DFT results

We ran r2SCAN+rVV10 on alpha-cadmium uranate and found that its volume is 12.4 Å³/atom. When CdUO4 (Cmmm) is measured, the volume is 14.09 Å³/atom (diffraction).
We ran our DFT code (PBE) on the Ir/AlP stack on (110) silicon (AlP thickness: 2 atomic layers) and found that its electron barrier is 0.881 eV, its work of separation is 1.88 J/m² and its pinning slope S is 0.065.
We ran PBE on a PtV₉(001) slab (P4/mmm, no. 123) and found that its work function is 4.42 eV.
When Al₁₀Ga₂₆N₃₆:Ca is calculated with VASP (PBE+U), the level above the valence edge is 0.9006 eV, the log10 of the hole capture coefficient is -6.26 cm³/s, the luminescence energy is 2.44 eV and the radiative electron capture coefficient is 0.185 10⁻¹³ cm³/s.